Computed values

Compound, Space group, Functional, Result, experimental value
dhcp copper, -, r2SCAN, bulk modulus B_0 161 GPa, Cu (Fm-3m): bulk modulus = 137 GPa
LiAlS2, P-3m1, PBEsol, atomic volume 16 Å^3/atom, -